Calculated properties

CrSbSe₃ (chromium antimony triselenide) in Pnma by revPBE0 -> calculated width of the largest electronic gap close to EF 1.958 eV, calculated energy gap between occupied and unoccupied states 1.958 eV, largest atomic spin magnetic moment 3.159 μB [measured: band gap = 0.7 eV (polycrystal, resistivity against temperature)]
Cu2ZnSnSSe3 in P1 by HSE12 (remark: doubtful) -> calculated width of the largest electronic gap close to EF 1.316 eV [measured: Cu2ZnSn(S0.25Se0.75)4 (alloy, kesterite, I-4): optical gap = 1.1 eV (film, solar cell absorber, S/(S+Se) ratio by EDS, external quantum efficiency)]
SiO₂ (silicon(IV) oxide) in P2₁/c by HSE06 -> calculated width of the largest electronic gap close to EF 7.584 eV, calculated energy gap between occupied and unoccupied states 7.584 eV [measured: SiO2 (α-quartz, P3121): band gap = 8.9 eV]
Sn₂Li₂Se₃ in P-1, Pd at the Li position, on 1 of 10 sublattice sites by HSE06 -> calculated width of the largest electronic gap close to EF 0.374 eV, calculated energy gap between occupied and unoccupied states 0.000 eV
CrCdTlCl₆ in P312 by HSE06 -> calculated width of the largest electronic gap close to EF 3.528 eV, calculated energy gap between occupied and unoccupied states 3.528 eV, largest atomic spin magnetic moment 2.887 μB
Sn₂SrBaSe₄ in P2/m, Bi at the Sn position (site 1 of 2), on 1 of 8 sublattice sites by HSE06 -> calculated width of the largest electronic gap close to EF 1.036 eV, calculated energy gap between occupied and unoccupied states 0.000 eV
CuLaO₃ in Ama2, Zr at the La position, on 1 of 8 sublattice sites by HSE06 -> calculated width of the largest electronic gap close to EF 1.081 eV, calculated energy gap between occupied and unoccupied states 0.236 eV, net spin magnetic moment per cell 1 μB, largest atomic spin magnetic moment 0.470 μB
Ag3PS4 in Pmn21, Ca substituting for Ag (site 2 of 2), 1 in 12 by LDA -> calculated width of the largest electronic gap close to EF 0.954 eV, calculated energy gap between occupied and unoccupied states 0.000 eV [measured: undoped Ag3PS4 (Pmn21): band gap = 2.43 eV (powder, diffuse reflectance)]
thortveitite (Sc2Si2O7) in C2/m, C substituting for Si, 1 in 6 by WC -> calculated width of the largest electronic gap close to EF 4.015 eV, calculated energy gap between occupied and unoccupied states 4.015 eV
Al₄In₃As₅Sb₂ in Cm, Cd at the In position (site 2 of 3), on 1 of 9 sublattice sites by HSE06 -> calculated width of the largest electronic gap close to EF 0.887 eV, calculated energy gap between occupied and unoccupied states 0.000 eV
SnInBr₃ in R3c, Pb at the In position, on 1 of 6 sublattice sites by HSE06 -> calculated width of the largest electronic gap close to EF 1.778 eV, calculated energy gap between occupied and unoccupied states 0.000 eV
SrAg2S2 in P-3m1 by r2SCAN+SOC -> calculated width of the largest electronic gap close to EF 1.250 eV, calculated energy gap between occupied and unoccupied states 1.250 eV